CuAlTi₂O₆ (copper aluminum titanium oxide) (#146), -1% [11̄00] uniaxial strain / PBE (remark: without LO-TO splitting) / highest zone-center phonon frequency 695 cm⁻¹
α-gallia (#167), +2% biaxial strain parallel to (0001) / PBEsol (remark: without LO-TO splitting) / highest zone-center phonon frequency 642 cm⁻¹ [experiment: Ga2O3 (corundum, R-3c): highest zone-centre phonon = 686.7 cm⁻¹ (film, Raman scattering)]
KNaGe₇ (potassium sodium germanide) (#156) / PET-OMat-S (machine-learned potential) (remark: without LO-TO splitting) / highest zone-center phonon frequency 179 cm⁻¹
iron monoaluminide (#221) / PET-OMat-S (machine-learned potential) (remark: without LO-TO splitting) / highest zone-center phonon frequency 342 cm⁻¹
GeSi₃ (#115), -1% biaxial strain parallel to (100) / Tersoff (force field) (remark: without LO-TO splitting) / highest zone-center phonon frequency 532 cm⁻¹ [experiment: Si0.75Ge0.25 (diamond-type random alloy, Fd-3m): highest zone-centre phonon = 502 cm⁻¹ (film, 300 K, Raman scattering)]
Al₂AsSb (#156), ε_biax = -3% in the (0001) plane, all other strains zero / PBEsol (remark: without LO-TO splitting) / highest zone-center phonon frequency 391 cm⁻¹
Al₄SbPAs₂ (#6), ε_biax = -3% in the (001) plane, all other strains zero / PBEsol (remark: without LO-TO splitting) / highest zone-center phonon frequency 430 cm⁻¹
1T-stannic selenide, +1.5% [112̄0] uniaxial strain / PET-OMat-S+D3(BJ) (machine-learned potential) (remark: without LO-TO splitting) / highest zone-center phonon frequency 235 cm⁻¹
Al2SeS, sheet / PBE (remark: without LO-TO splitting) / highest zone-center phonon frequency 466 cm⁻¹
TiF₂Br₂ (#65), -0.8% biaxial strain parallel to (010) / PBE+D3(BJ) (remark: without LO-TO splitting) / highest zone-center phonon frequency 459 cm⁻¹
Li₂TaPO₆ (#83), P = 4 GPa / MACE-MPA-0+D3(BJ) (machine-learned potential) (remark: without LO-TO splitting) / highest zone-center phonon frequency 925 cm⁻¹
IrPt intermetallic (#166), +1.5% biaxial strain parallel to (101̄0) / MACE-MPA-0 (machine-learned potential) (remark: without LO-TO splitting) / highest zone-center phonon frequency 163 cm⁻¹
Ge₇Si (#25), +3% biaxial strain parallel to (100) / Tersoff (force field) (remark: without LO-TO splitting) / highest zone-center phonon frequency 402 cm⁻¹
TlGaTe2 (I4/mcm), -3% uniaxial strain along [001] / MACE-MPA-0 (machine-learned potential) (remark: without LO-TO splitting) / highest zone-center phonon frequency 207 cm⁻¹
HfTaC (hafnium tantalum carbide) (#156) / PBE (remark: without LO-TO splitting) / highest zone-center phonon frequency 594 cm⁻¹
Cu₂GaN₂I (#119) / SevenNet-l3i5 (machine-learned potential) (remark: without LO-TO splitting) / highest zone-center phonon frequency 409 cm⁻¹